DFT results

At the r2SCAN level, AuBe5-type ZrNi5 (F-43m) shows a shear modulus of 98 GPa and a Young's modulus of 251 GPa. As measured, ZrNi5 (F-43m) has a Young's modulus of 250.2 GPa (polycrystal, film, nanoindentation).
At the r2SCAN level, an AlB2-type YB2(21-31) slab shows a surface energy of 2.0 J/m².